Computed values

Q: What does GGA-PBEsol give for the (010) surface of InAlSc4N6 [C2/m] (14.0-Å-thick slab)?
A: The surface energy per unit area is 2.75 J/m^2.

Task: estimate the GGA-PBEsol result for the (110) surface of MnFe2Co [P4mm] (5.9 Å film).
Answer: surface energy per unit area 2.94 J/m^2

Q: What does r²SCAN give for a neutral Si vacancy defect (site 2 of 4) in NbTiSi4 [Amm2] (30-atom supercell, elemental reference states)?
A: The E_form is -0.36 eV.

Q: What does SCAN give for the (11-20) surface of ordered Hg0.5Cd0.5Se0.5Te0.5 [R3m] (4.6-Å-thick slab)?
A: The calculated Eg^dir is 1.733 eV.

Q: What does rev-vdW-DF2 give for an atomically thin sheet of LiNH2O3 [P2_1/c] (1L)?
A: The electron affinity is 3.91 eV.

Task: estimate the rev-vdW-DF2 result for an atomically thin sheet of alpha-silver(II) fluoride (1L).
Answer: electron work function 7.36 eV

Task: estimate the HSE06@PBE result for an atomically thin sheet of ordered In0.5Ga0.5S0.5Se0.5 [R3m] (2 layers thick).
Answer: calculated band gap 1.93 eV

Q: What does GGA-PBE give for VSnH [P-6m2]?
A: The mean density of states in a window of roughly ±0.4 eV centred on EF is 0.867 states/eV per atom.

Task: estimate the r²SCAN result for the (110) surface of cubic double perovskite BYNO (6.0-Å-thick slab).
Answer: average distance from each atom to its closest neighbor 2.111 Å, distance between the top and bottom atomic planes of the slab 5.133 Å and smallest interatomic separation 1.826 Å

Q: What does rev-vdW-DF2 give for WSeTe [Imm2]?
A: The a-axis lattice constant is 3.425 Å, the b lattice parameter is 27.74 Å, the c-axis length is 5.915 Å, the mass density is 9.230 g/cm3, the average distance from each atom to its closest neighbor is 2.609 Å and the average layer-to-layer distance is 6.934 Å.

Task: estimate the r²SCAN result for a neutral Sn vacancy defect in ordered Sn0.25Si0.25Ge0.5 [Pmn2_1] (supercell size: 32 atoms).
Answer: mean density of states in a window of roughly ±0.4 eV centred on EF 0.201 states/eV per atom

Task: estimate the GGA-PBEsol result for the (11-20) surface of CuCrS2 [R3m] (3.5 Å film).
Answer: average distance from each atom to its closest neighbor 2.216 Å, distance between the top and bottom atomic planes of the slab 2.157 Å and smallest interatomic separation 2.203 Å

Task: estimate the GGA-PBEsol result for a neutral interstitial N atom in Sn3Ba [P6_3/mmc] (supercell size: 24 atoms).
Answer: largest displacement magnitude among host-lattice atoms 0.397 Å

Task: estimate the r²SCAN result for PdNiSi2 [Pmmn].
Answer: a-axis lattice constant 3.241 Å, b lattice parameter 3.282 Å, c-axis length 9.676 Å, mass density 7.140 g/cm3, average distance from each atom to its closest neighbor 2.363 Å and smallest interatomic separation 2.274 Å

Q: What does GGA-PBEsol give for the (100) surface of Ti4CN [I-4m2] (8.3-Å-thick slab)?
A: The electron work function is 3.55 eV.

Task: estimate the GGA-PBE result for ordered InP0.5Sb0.5 [R-3m].
Answer: volume per atom 24.8 Å³ per atom

Q: What does GGA-PBEsol give for the (0001) surface of Mg [R-3m] (13.0 Å film)?
A: The electron work function is 3.77 eV.
Measurements on Mg (hcp, P63/mmc) find a work function of 3.84 eV ((0001) face).

Q: What does GGA-PBE give for ordered Ge0.625Si0.375 [P3m1]?
A: The a-axis lattice constant is 3.986 Å and the c-axis length is 13.08 Å.

Task: estimate the GGA-PBEsol result for the (11-20) surface of wurtzite gallium antimonide (8.6-Å-thick slab).
Answer: average distance from each atom to its closest neighbor 2.625 Å, distance between the top and bottom atomic planes of the slab 6.965 Å and smallest interatomic separation 2.608 Å

Task: estimate the vdW-DF-C09 result for the (010) surface of TiTaO4 [Cmmm] (6.8-Å-thick slab).
Answer: highest spin magnetic moment among all atomic sites 0.745 Bohr magnetons

Q: What does GGA-PBEsol give for the (11-20) surface of B2NP [R3m] (8.7-Å-thick slab)?
A: The IP is 4.82 eV.

Task: estimate the PBEsol+D3 result for α-alumina [R-3c].
Answer: volume per atom 8.6 Å³ per atom
Experimentally, it has a volume of 8.47 Å³/atom (diffraction).

Task: estimate the r2SCAN+rVV10 result for ReWS3Te [P2_1/m].
Answer: a-axis lattice constant 5.675 Å, b lattice parameter 3.199 Å and c-axis length 13.20 Å

Q: What does GGA-PBE give for the (001) surface of Cu2Co [I4/mmm] (16.9-Å-thick slab)?
A: The average distance from each atom to its closest neighbor is 2.497 Å, the distance between the top and bottom atomic planes of the slab is 14.91 Å and the smallest interatomic separation is 2.497 Å.